First-principles data

Formula & Space group & Theory & Remark & Result & measured \\
\hline
rock-salt VN & Fm-3m & r2SCAN & - & incompressibility 337 GPa & VN (Fm-3m): bulk modulus = 267.7 GPa (film, from elastic constants measured by line-focus acoustic microscopy) \\
tetragonal GaCu2Zn intermetallic & P4/mmm, No. 123 & PBE & without LO-TO splitting & highest-frequency Γ mode without LO–TO splitting 203 1/cm & - \\
tetragonal Cs2Ge2Cl3I3 & P-4m2, No. 115 & PET-OMAD-S (machine-learned potential) & without LO-TO splitting & highest-frequency Γ mode without LO–TO splitting 168 1/cm & - \\
rhombohedral Sn2Ge5Pb & R3m, No. 160 & r2SCAN & - & mean atomic volume 28 Å^3/atom & - \\